crystal	space group	system	theory	remark	result	experiment
Ag3Nb	Pm-3m	on the lattice of VAg3	LDA	-	N(E) within ~0.2 eV of EF 2.073 states/eV per atom; mean magnitude of the group velocity on the Fermi surface 1.815 10⁵ m/s	-
MnFe	P4/mmm	+2.4% uniaxial strain along [001], other dimensions held	WC	doubtful	N(E) within ~0.2 eV of EF 1.503 states/eV per atom; mean magnitude of the group velocity on the Fermi surface 3.223 10⁵ m/s	-
Al2Cu	I4/mmm	-	PBE	-	N(E) within ~0.2 eV of EF 0.364 states/eV per atom	-
As2MgSi	R-3m	-	rSCAN	-	N(E) within ~0.2 eV of EF 0.369 states/eV per atom; mean magnitude of the group velocity on the Fermi surface 6.493 10⁵ m/s	-
Co5CuPt2	P3m1	+0.5% biaxial strain in the (0001) plane	r²SCAN	-	N(E) within ~0.2 eV of EF 0.789 states/eV per atom; spin polarization near EF -63.85 %; highest spin magnetic moment among all atomic sites 2.067 μB	-
BiFeO3	R3c	-	rSCAN	not the ground state	N(E) within ~0.2 eV of EF 0.323 states/eV per atom; spin polarization near EF -32.08 %; highest spin magnetic moment among all atomic sites 3.950 μB	ordered moment = 3.9 μB (for Fe, give or take 0.2, including the spin that spreads onto neighbouring oxygen, at 5 K, by inelastic neutron scattering, on a single crystal)
Co3Cu3V2	C2/m	-4.5% uniaxial strain along [001], other dimensions held	PBEsol	-	N(E) within ~0.2 eV of EF 0.604 states/eV per atom	-
TiWCN	P3m1	-3% uniaxial strain along [0001], other dimensions held	PBE	-	N(E) within ~0.2 eV of EF 0.415 states/eV per atom; mean magnitude of the group velocity on the Fermi surface 2.395 10⁵ m/s; spin polarization near EF -0.02 %; highest spin magnetic moment among all atomic sites 0.331 μB	-
A15 Mo3Pt	-	-	PBE	doubtful	N(E) within ~0.2 eV of EF 0.945 states/eV per atom	-
FeNi	C2/m	+3% uniaxial strain along [010]	rSCAN	-	N(E) within ~0.2 eV of EF 0.834 states/eV per atom; mean magnitude of the group velocity on the Fermi surface 3.108 10⁵ m/s; spin polarization near EF -65.74 %; highest spin magnetic moment among all atomic sites 2.956 μB	unstrained Fe0.5Ni0.5 (alloy, Fm-3m): ordered moment = 2.54 μB (single crystal, for Fe, 300 K, disordered, neutron scattering)
TiW3	Cmmm	-	PBE	-	N(E) within ~0.2 eV of EF 0.762 states/eV per atom; mean magnitude of the group velocity on the Fermi surface 4.751 10⁵ m/s	-
AgAl	R-3m	-	PBE	-	N(E) within ~0.2 eV of EF 0.352 states/eV per atom; mean magnitude of the group velocity on the Fermi surface 9.757 10⁵ m/s	-
MoNbS2Se2	P-6m2	-	PBEsol	-	N(E) within ~0.2 eV of EF 0.541 states/eV per atom	-
α-NiS	-	-	PBEsol	-	N(E) within ~0.2 eV of EF 0.621 states/eV per atom	-
B1 HfN	-	-	LDA	-	N(E) within ~0.2 eV of EF 0.312 states/eV per atom; mean magnitude of the group velocity on the Fermi surface 10.70 10⁵ m/s	-
CNb2	R-3m	-	PBEsol	-	N(E) within ~0.2 eV of EF 0.716 states/eV per atom; mean magnitude of the group velocity on the Fermi surface 3.729 10⁵ m/s	-
CaIrO3	I4/mcm	-	PBE	-	N(E) within ~0.2 eV of EF 0.502 states/eV per atom	-
CrMoSi2	P21	+0.8% biaxial strain in the (100) plane	r²SCAN	-	N(E) within ~0.2 eV of EF 0.837 states/eV per atom; E_strain 2.404 meV atom⁻¹; average in-plane stress (σxx + σyy)/2 (tensile > 0) 3.413 GPa	-
PbSrCuO3	Imm2	-	LDA	-	N(E) within ~0.2 eV of EF 0.123 states/eV per atom	-
Ag	-	-	PBEsol+SOC	-	N(E) within ~0.2 eV of EF 0.263 states/eV per atom; mean magnitude of the group velocity on the Fermi surface 14.17 10⁵ m/s	-
N2VW	R-3m	-	PBE	doubtful	N(E) within ~0.2 eV of EF 0.788 states/eV per atom; mean magnitude of the group velocity on the Fermi surface 3.638 10⁵ m/s	-
NbSbTe4	P-6m2	-	PBE+D3(BJ)	-	N(E) within ~0.2 eV of EF 0.886 states/eV per atom	-
ordered Hf0.5Zr0.5N	P4/mmm	-3% biaxial strain in the (001) plane, other dimensions held	r²SCAN	-	N(E) within ~0.2 eV of EF 0.280 states/eV per atom; mean magnitude of the group velocity on the Fermi surface 10.82 10⁵ m/s	-
Hf2N2OTi	I4/mmm	-	r²SCAN	-	N(E) within ~0.2 eV of EF 0.460 states/eV per atom	-
CN3Ta2W2	Cm	-	LAK	-	N(E) within ~0.2 eV of EF 0.436 states/eV per atom	-
C4GeSi4Sn	P3m1	-1% biaxial strain in the (10-10) plane	LDA	-	N(E) within ~0.2 eV of EF 0.091 states/eV per atom	-
B2 RuTi	Pm-3m	-	WC	-	N(E) within ~0.2 eV of EF 0.254 states/eV per atom; mean magnitude of the group velocity on the Fermi surface 7.271 10⁵ m/s	-
BaNi2PbSi	I4mm	-	LAK	-	N(E) within ~0.2 eV of EF 0.603 states/eV per atom	-
CrSb	F-43m	at 10 GPa	PBE	-	N(E) within ~0.2 eV of EF 0.428 states/eV per atom; mean magnitude of the group velocity on the Fermi surface 5.428 10⁵ m/s; spin polarization near EF 96.73 %; highest spin magnetic moment among all atomic sites 3.128 μB; H − H(P63/mmc) 950.8 meV atom⁻¹	CrSb (hexagonal, P63/mmc) at ambient pressure: ordered moment = 2.7 μB (for Cr, neutron diffraction)
L12 FePd3	-	-	revPBE	-	N(E) within ~0.2 eV of EF 0.719 states/eV per atom; mean magnitude of the group velocity on the Fermi surface 3.046 10⁵ m/s; spin polarization near EF -47.05 %; highest spin magnetic moment among all atomic sites 3.341 μB	ordered moment = 3 μB (for Fe, neutron diffraction)
Co2AgCu3	Pm	on the lattice of Pt2AgCu3	RPBE	-	N(E) within ~0.2 eV of EF 0.922 states/eV per atom; spin polarization near EF -63.82 %; highest spin magnetic moment among all atomic sites 1.829 μB	-
ordered Si0.5Ge0.5	P63/mmc	-	PBEsol	-	N(E) within ~0.2 eV of EF 0.346 states/eV per atom; mean magnitude of the group velocity on the Fermi surface 11.74 10⁵ m/s; total-energy difference E − E_Cm 255.1 meV atom⁻¹	-